r2SCAN+rVV10 run on rhombohedral NaMgBr₃ in #148 finished: bulk modulus B = 28 GPa
r2SCAN+U run on triclinic AlCr₁₂Rh₇O₄₈ in #1 finished: bulk modulus B = 40 GPa
r2SCAN+rVV10 run on triclinic Tl₅VO₅ in #1, spin polarization neglected finished: bulk modulus B = 30 GPa
r2SCAN run on monoclinic AgCuNiO₄ in #10 finished: bulk modulus B = 64 GPa
r2SCAN+U run on tetragonal Li₂NiSnO₄ in #91 finished: bulk modulus B = 121 GPa
r2SCAN+rVV10 run on cubic Ba₂TiNbO₆ in #225 finished: bulk modulus B = 185 GPa
r2SCAN run on rhombohedral Na₃Au₅S₄ in #166 finished: bulk modulus B = 28 GPa
r2SCAN run on orthorhombic NbW₃C₃N in #25 finished: bulk modulus B = 384 GPa
r2SCAN run on trigonal GdAu₃O₆ in #164 finished: bulk modulus B = 103 GPa
r2SCAN run on AgCdP in F-43m finished: bulk modulus B = 76 GPa
r2SCAN+U run on trigonal Ni₃PdPt₂O₉ in #147 finished: bulk modulus B = 202 GPa
r2SCAN+U run on layered LiCrO₂ finished: bulk modulus B = 138 GPa; vs observed: bulk modulus = 161 GPa (powder, 300 K, synchrotron X-ray diffraction in a diamond anvil cell with neon)
r2SCAN+rVV10 run on orthorhombic NdHf₃S₆ in #63 finished: bulk modulus B = 74 GPa
r2SCAN+U run on monoclinic Cs₂CuVO₄ in #12 finished: bulk modulus B = 18 GPa
r2SCAN run on BeSiF6 in R-3 finished: bulk modulus B = 69 GPa
r2SCAN run on YSeS in P21/c finished: bulk modulus B = 77 GPa
r2SCAN run on monoclinic Ba₂YAlO₅ in #11 finished: bulk modulus B = 84 GPa
r2SCAN run on rhombohedral Li₃GeSb₃Te₇ in #146 finished: bulk modulus B = 25 GPa
r2SCAN run on triclinic Sr₄GeSiB₄O₁₄ in #1 finished: bulk modulus B = 103 GPa
r2SCAN+rVV10 run on KI in Pm-3m finished: bulk modulus B = 17 GPa; vs observed: bulk modulus = 10.1 GPa (CsCl structure, high-pressure phase, equation-of-state fit extrapolated to zero pressure, high-pressure X-ray diffraction)
r2SCAN run on rhombohedral Co₃AlO₆ in #148 finished: bulk modulus B = 272 GPa
PBEsol run on trigonal PrAu₃In₂ in #164 finished: bulk modulus B = 92 GPa
r2SCAN+rVV10 run on trigonal Co₂AlGe₂ in #156 finished: bulk modulus B = 176 GPa
r2SCAN+rVV10 run on metamunirite (NaVO₃) finished: bulk modulus B = 43 GPa
r2SCAN run on tetragonal Ag₂ZnTiSe₄ in #121 finished: bulk modulus B = 57 GPa
r2SCAN run on K4CdBi2 in R-3m finished: bulk modulus B = 12 GPa
r2SCAN run on CrB-type MnB finished: bulk modulus B = 252 GPa
r2SCAN+U run on AcVO4 in P21/c finished: bulk modulus B = 98 GPa
r2SCAN+U run on monoclinic Cs₃Cu₅O₄ in #4 finished: bulk modulus B = 21 GPa
r2SCAN run on TaW in Pm-3m finished: bulk modulus B = 258 GPa
r2SCAN run on triclinic ZnSn₂Cl₆ in #1 finished: bulk modulus B = 11 GPa
r2SCAN+U run on orthorhombic TlTiVO₅ in #19 finished: bulk modulus B = 67 GPa